r²SCAN predicts that LaCu4Ga8 (I4/mmm) has an abs. cross section per particle volume (small sphere in water, 400–700 nm) of 10 μm²/μm³ and an abs. cross section per particle volume (small sphere in water, 700–1350 nm) of 2.5 μm²/μm³.

r²SCAN predicts that Ba₃CaRe₂N₆ (P-3m1) has a valence-band separation Ev1 − Ev2 of 0.55 eV.

r²SCAN gives Ti2CoSi2 (P4/mbm) a net magnetization of 0.0 μB per atom.

HSE06 predicts that Tl2MgPu3O12 (C2/m) has a computed VBM–CBM gap of 2.6 eV.

r2SCAN+U gives CdNiPuO₆ (C2/c) a shortest Ni–O bond length of 1.88 angstrom, a shortest Pu–O bond length of 1.94 angstrom and a shortest Cd–O bond length of 2.26 angstrom.

r²SCAN predicts that Zr₅CuBi₃ (P6₃/mcm) has an abs. cross section per particle volume (small sphere in water, 400–700 nm) of 14 μm²/μm³ and an abs. cross section per particle volume (small sphere in water, 700–1350 nm) of 5.4 μm²/μm³.

HSE06 predicts that Rb₃NaV₂Br₉ (C2/m) has a computed VBM–CBM gap of 0.8 eV.

r²SCAN gives La2Ni4PdGa3 (P-4m2) an elastic stiffness constant C11 of 148 GPa, an elastic stiffness constant C12 of 71.8 GPa, an elastic stiffness constant C13 of 106 GPa, an elastic stiffness constant C33 of 132 GPa, an elastic stiffness constant C44 of 39.2 GPa and an elastic stiffness constant C66 of 15.8 GPa.

r²SCAN gives La6Ir3Ge (P21/m) an average QTAIM atomic volume of La of 25.6 Å3, an average QTAIM atomic volume of Ir of 35.2 Å3 and an average QTAIM atomic volume of Ge of 36.4 Å3.

r²SCAN predicts that ZrPd₇ (I4/mmm) has an enthalpy of formation of -0.5 eV atom⁻¹.

r2SCAN+rVV10 predicts that Li₂TlReBr₈ (P-1) has a net magnetization of 0.0 μB per atom.

r²SCAN predicts that HfFeZn₁₁ (C2/m) has a Zn–Zn nearest-neighbor distance of 2.49 angstrom, a shortest Fe–Zn bond length of 2.52 angstrom and a shortest Hf–Zn bond length of 3.00 angstrom.

r²SCAN gives CaYZnIn (P4mm) an average volume per atom of 25 A^3/atom.

r2SCAN+U gives PuVO₅ (C2/c) a computed smallest valence-to-conduction band separation at the same k-point of 1.20 eV and a computed E_gap with SO coupling of 1.12 eV.

r²SCAN predicts that BaIr2GaGe (P4/nmm) has an average interband dielectric loss factor ε″ over the 800–2500 nm band of 32.

r²SCAN predicts that Ni₁₄GaSn (P4/mmm) has a density of states at the Fermi energy of 1.07 per eV per atom.

r2SCAN+rVV10 gives Tl₂NdSmSe₄ (P2/m) an average volume per atom of 30 A^3/atom.

r²SCAN gives CaLaNiZn (Amm2) a La 5d orbital occupancy per atom of 2.6, an occupied La 5d band centre relative to EF of -1.67 eV, a La 4f orbital occupancy per atom of 0.2, an occupied La 4f band centre relative to EF of -1.29 eV, a Ni 3d orbital occupancy per atom of 8.9 and an occupied Ni 3d band centre relative to EF of -1.74 eV.

r²SCAN predicts that Mg₂FeCo₃ (R-3m) has a net magnetization of 1.2 μB per atom.

r2SCAN+rVV10 gives C28H32CdO9 (C2) an energy above the convex hull of 137 meV/atom, a cohesive energy of 4.88 eV atom⁻¹ and a calculated density of 1.65 g/cm³.

r2SCAN+rVV10 predicts that potassium hexachlorohafnate (P2₁/c) has a density of states effective mass for electrons of 4.1 m0, an effective density of states for electrons at T = 300 K of 2.1e+20 per cm³, a ΔE to next CB of 0.00 eV, a mh* of 4.9 m0, a density of states effective mass of holes of 11 m0 and a VB effective density of states at 300 K of 9.7e+20 per cm³.

r2SCAN with spin–orbit coupling gives BaCaSiO4 (P21/m) a spin splitting ΔEVB of 0.00 meV, a valence-band spin-splitting coefficient α of 0.00 eV Å, a magnitude of the conduction-band spin splitting of 0.00 meV and a linear spin-splitting coefficient of the conduction band of 0.00 eV Å.

r2SCAN+rVV10 gives C₂H₄O₂N₂ (P2₁/c) an average volume per atom of 9 A^3/atom. Experimentally, C2H4O2N2 (P21/c) has a volume of 9.30 Å³/atom (diffraction).

r2SCAN+rVV10 shifted to the HSE06 gap gives Cs4Tc6S13 (C2/c) a computed absorption threshold measured from the band-gap energy of 0.08 eV, a direct absorption edge (α = 10 μm⁻¹) of 2.15 eV, an absorption coefficient at 589 nm from direct transitions of 6.5 per μm and a theoretical maximum power conversion efficiency of a 0.5 μm thick solar cell from direct absorption of 26.6 %.

r²SCAN gives Pd3SbAs (C2/m) an EFG tensor eigenvalue Vzz for Sb of -7.21 ×10²¹ V/m², a Sb-site field-gradient asymmetry parameter of 0.64, an unsigned quadrupole coupling constant (QCC) of Sb of 94.6 MHz, a frequency of the uppermost Sb NQR line of 26.6 MHz, an EFG tensor eigenvalue Vzz for As of -10.2 ×10²¹ V/m² and an As-site field-gradient asymmetry parameter of 0.20.

r²SCAN gives Zr₂BiSb₂ (P4/mbm) an average partial charge on zirconium by Bader partitioning of 1.41 e, an average partial charge on bismuth by Bader partitioning of -0.60 e and an average partial charge on antimony by Bader partitioning of -1.11 e.

r²SCAN predicts that SrPdCuAs₂ (P4/nmm) has a L* (CIELAB colour) of 61, a color coordinate a* of 23, a CIE 1976 b* coordinate of 4 and a CIELAB chroma C* of 23.

r²SCAN gives HfTiNb₃ (Cmcm) a D(EF) with spin-orbit interaction of 1.51 per eV per atom and a cohesive energy Ec including the spin-orbit interaction of 5.85 eV atom⁻¹.

r²SCAN gives Pd2SbTe2 (C2/m) a density of states at the Fermi energy of 0.48 per eV per atom.

r²SCAN gives ZnInGa₅ (P4/mmm) an elastic stiffness constant C11 of 74.6 GPa, an elastic stiffness constant C12 of 42.2 GPa, an elastic stiffness constant C13 of 42.5 GPa, an elastic stiffness constant C33 of 76.3 GPa, an elastic stiffness constant C44 of 5.5 GPa and an elastic stiffness constant C66 of 5.3 GPa.

HSE06 gives KGaUCl₆ (P-31c) a maximum absolute local magnetic moment on U (atomic-sphere integration) of 1.88 μB.

r²SCAN predicts that Ni₈Sb (I4/mmm) has an average volume per atom of 11 A^3/atom.